Computed values

HSE06 predicts that Hf3GeO8 [P2/c] has a V/N of 11.3 Å³ per atom.
HSE06 predicts that ordered PbGe<sub>0.5</sub>Si<sub>0.5</sub>O<sub>3</sub> [#31] has a calculated electronic band gap of 4.36 eV.
r2SCAN+rVV10 predicts that AcAlF<sub>6</sub> (actinium aluminum fluoride) [#132] has a volumetric mass density of 5.77 g/cm3, a ΔE vs. competing phases of 77 meV per atom and a crystal binding energy relative to isolated atoms of 5.81 eV per atom.
GGA-PBEsol predicts that U<sub>3</sub>Ir<sub>4</sub>Ge<sub>4</sub> (uranium iridium germanide) [#71] has an E<sub>f</sub> of -0.42 eV per atom.
r2SCAN+D4 predicts that arsenic oxytrifluoride (AsOF<sub>3</sub>) [#160] has a net magnetic moment μ of 0.00 Bohr magnetons per atom.
r2SCAN+rVV10 gives Cs2AgSbCl6 double perovskite [Fm-3m] a volumetric mass density of 3.93 g/cm3, a ΔE vs. competing phases of -14 meV per atom and a crystal binding energy relative to isolated atoms of 3.13 eV per atom.
r²SCAN predicts that WOs<sub>2</sub>B (tungsten osmium boride) [#62] has a V/N of 12.4 Å³ per atom.
r²SCAN predicts that CoK<sub>2</sub>SiO<sub>4</sub> [#82] (remark: the magnetic order is undecided) has a max. atomic moment of 2.43 Bohr magnetons, a μ_0M_s of 0.00 T and an energy of the lowest non-ferromagnetic order relative to the ferromagnetic state of 0.0 meV per magnetic atom.
r2SCAN+rVV10 predicts that RbNiI<sub>3</sub> (rubidium nickel iodide) [#194] has a max. atomic moment of 1.34 Bohr magnetons, a μ_0M_s of 0.00 T and an energy of the lowest non-ferromagnetic order relative to the ferromagnetic state of -152 meV per magnetic atom.
r²SCAN predicts that CsAgCl<sub>3</sub> (cesium silver chloride) [#139] has a net magnetic moment μ of 0.00 Bohr magnetons per atom.
GGA-PBE gives VP<sub>2</sub>O<sub>7</sub> [#43] a net magnetic moment μ of 0.00 Bohr magnetons per atom.
HSE06 predicts that Ca<sub>3</sub>Ga<sub>2</sub>As<sub>4</sub> (calcium gallium arsenide) [#15] has a calculated direct band gap of 1.36 eV.
r²SCAN gives ordered Cs<sub>0.75</sub>Rb<sub>0.25</sub>Sn [#9] a net magnetic moment μ of 0.00 Bohr magnetons per atom.
a fit to the RPA's screening (on r2SCAN's bands) predicts that Ba<sub>2</sub>PCl [#166] has an inverse screening length of 1.17 Å⁻¹.
r²SCAN predicts that Ba<sub>3</sub>Ge<sub>2</sub>O<sub>7</sub> [#5] has a volumetric mass density of 5.46 g/cm3, a ΔE vs. competing phases of 48 meV per atom and a crystal binding energy relative to isolated atoms of 5.39 eV per atom.
GGA-PBE gives Al<sub>4</sub>O<sub>11</sub>As<sub>2</sub> [#2] a net magnetic moment μ of 0.00 Bohr magnetons per atom.
r²SCAN gives Cs<sub>13</sub>Fe<sub>2</sub>O<sub>5</sub> (cesium iron oxide) [#17] an E<sub>f</sub> of -0.85 eV per atom.
r²SCAN gives intermetallic CaNi<sub>3</sub> [#166] a V/N of 14.2 Å³ per atom.
r²SCAN gives Ca<sub>2</sub>ScSi<sub>2</sub> (calcium scandium silicide) [#127] a shear elastic modulus of 51 GPa and a Young's modulus of 119 GPa.
GGA-PBE predicts that TbSbTe [#129] has an E<sub>f</sub> of -1.12 eV per atom.
an optimally tuned hybrid (PBE-based) predicts that defect chalcopyrite ZnGa2Se4 [I-4] has an optimally tuned α<sub>SR</sub> of 31.7 % and a quadratic spread of the Wannier function used to tune the functional of 2.44 Å².
r2SCAN+U predicts that K<sub>2</sub>ZnMn<sub>2</sub>O<sub>7</sub> (potassium zinc manganese oxide) [#113] has a volumetric mass density of 3.17 g/cm3 and a ΔE vs. competing phases of 104 meV per atom.
r2SCAN+U predicts that Rb<sub>2</sub>CoPdF<sub>6</sub> (rubidium cobalt palladium fluoride) [#123] has a max. atomic moment of 2.59 Bohr magnetons and a μ_0M_s of 0.00 T.
r2SCAN+U predicts that NaTl<sub>2</sub>VCl<sub>6</sub> (sodium thallium vanadium chloride) [#12] has a V/N of 28.7 Å³ per atom.
r²SCAN predicts that TiMnB<sub>4</sub> (titanium manganese boride) [#191] has a V/N of 8.4 Å³ per atom.
r²SCAN gives intermetallic LuGa<sub>3</sub> [#194] an E<sub>f</sub> of -0.49 eV per atom. In the lab, LuGa3 (Pm-3m) shows a formation enthalpy of -209 kJ/mol (high-temperature direct synthesis calorimetry).
r²SCAN predicts that Lu3MnC4 [Immm] has a shear elastic modulus of 116.9 GPa and a Young's modulus of 278 GPa.
PBE+U predicts that MnO [P63/mmc] has an E<sub>f</sub> of -1.96 eV per atom. As measured, MnO (cubic, Fm-3m) has a formation enthalpy of -385 kJ/mol (298 K).
HSE06 predicts that lutetium pyrogermanate (Lu<sub>2</sub>Ge<sub>2</sub>O<sub>7</sub>) [#12] has a net magnetic moment μ of 0.00 Bohr magnetons per atom.
r2SCAN+rVV10 predicts that AgSbTe2 [R-3m] has a net magnetic moment μ of 0.00 Bohr magnetons per atom.
r²SCAN predicts that InNbO<sub>3</sub> (indium niobium oxide) [#160] has a calculated electronic band gap of 0.77 eV.
r²SCAN predicts that lanthanum manganite (LaMnO<sub>3</sub>) [#204] has a max. atomic moment of 3.37 Bohr magnetons, a μ_0M_s of 0.78 T, a spin polarization ratio at the Fermi energy (absolute value) of 100 % and an energy of the lowest non-ferromagnetic order relative to the ferromagnetic state of 73 meV per magnetic atom. Experiment gives LaMnO3 (Pnma) an ordered moment of 3.7 μB (for Mn).